First-principles data

According to PBE, TiRuO4 in Cmmm has an atomic volume of 11 Å³/atom.
According to MACE-MPA-0 (machine-learned potential), ordered PbTe0.5Se0.5 in #123 has an atomic volume of 33 Å³/atom.
According to PBEsol, FeCo2 in I4/mmm has an atomic volume of 11 Å³/atom.
At the PBEsol level, Fe4TeSeO12 in #65 shows an atomic volume of 10 Å³/atom.
As measured, LaCuOSe (P4/nmm) has a volume of 18.19 Å³/atom (diffraction). At the PBEsol level, LaCuOSe (lanthanum copper oxyselenide) in #129 shows an atomic volume of 17 Å³/atom.
At the PBEsol level, Y2Sc4InGaN8 in #6 shows an atomic volume of 12 Å³/atom.
According to PET-OMAD-S (machine-learned potential), CuInSSe in R3m has an atomic volume of 22 Å³/atom.
As measured, KMgSb (P4/nmm) has a volume of 31.65 Å³/atom (diffraction). According to PBEsol, potassium magnesium antimonide (KMgSb) in #129 has an atomic volume of 31 Å³/atom.